First-principles data

r2SCAN run on Ru₅Co₂ in C2/m, moments aligned in the same direction finished: electronic density of states near the Fermi level (within about 0.4 eV) = 1.022 states/eV per atom, spin polarisation near the Fermi level = -14.82 %, maximum site-projected spin moment = 2.023 μ_B
HSE06 run on CdWF6 in R-3 finished: calculated band gap = 0.86 eV
r2SCAN run on TaMnRh₆ in P4/mmm finished: total magnetic moment per atom = 0.47 μB/atom
SevenNet-l3i5 (machine-learned potential) run on ScRhGe in P6̄2m, +0.8% [112̄0] uniaxial strain finished: average volume per atom = 16.8 A^3/atom
WC run on GaBN₂ in P3m1, (0001) plane strained biaxially by +1% finished: harmonic mean of the directional hole effective masses = 0.695 m0
r²SCAN+rVV10 run on Hf₆RhPb₂ in P6̄2m finished: electronic density of states near the Fermi level (within about 0.2 eV) = 0.700 states/eV per atom
DD-RSH-CAM run on C₆Al₂Cl₁₀N₂S₄ in P1̄, under 1 GPa finished: calculated band gap = 2.32 eV
HSE06 run on EuHg in Pm3̄m finished: average volume per atom = 30.8 A^3/atom [expt.: volume = 29.21 Å³/atom (diffraction)]
r²SCAN+D3(BJ) run on LuVPO in Pmma finished: total magnetic moment per atom = 0.00 μB/atom
HSE06 run on Hf₄CB in I4₁md, in the Hf₄CN lattice finished: electronic density of states near the Fermi level (within about 0.4 eV) = 0.511 states/eV per atom
PET-OMat-S (machine-learned potential) run on AlB₆N₇ in R3 finished: average volume per atom = 9.8 A^3/atom
AM05 run on Ca₅Bi₂OSe in P4/mmm finished: calculated band gap = 0.90 eV
HSE06 run on InGa2 in I4/mmm, +1% uniaxial strain along [100] finished: calculated band gap = 0.00 eV
PBEsol+DMFT run on Cu2CrGeSe4 in I-42m, +1.5% biaxial strain in the (001) plane finished: calculated band gap = 0.00 eV
r²SCAN+D3(BJ) run on C₁₆H₈F₆O₆S₂ in P1̄, under 1.5 GPa (remark: doubtful) finished: electron band mass = 2.18 m0
HSE06 run on ordered In₀.₂₅Al₀.₅Ga₀.₂₅As₀.₅P₀.₅ in Cm finished: calculated E_g (direct) = 1.689 eV, median ħω of optical transitions = 5.133 eV
HSE06 run on In4Al2PAs5 in P3m1 finished: electron band mass = 0.08 m0
PET-OMat-S (machine-learned potential) run on Mg₄Sb₂N in I4/mmm finished: formation energy from the elements = -0.48 eV/atom
GLLB-SC run on WOBr₄ in I4, (001) plane strained biaxially by -1.5% finished: calculated band gap = 1.80 eV
evGW@r²SCAN run on spinel CdAl2O4 in Fd-3m, at 4 GPa finished: calculated E_g (direct) = 5.820 eV
HSE06 run on VCu in Pm3̄m finished: calculated band gap = 0.00 eV
PBEsol run on Y₂Au₂ZnHg₂ in P1̄ finished: calculated density = 11.75 g/cm3, average nearest-neighbor distance ⟨d_NN⟩ = 2.809 Å
SCAN+rVV10 run on Ba₂RuPbS₆ in P4/mmm finished: total magnetic moment per atom = 0.31 μB/atom
PBEsol run on Cu₄Ag₃Sn₃ in P3m1 finished: average volume per atom = 18.3 A^3/atom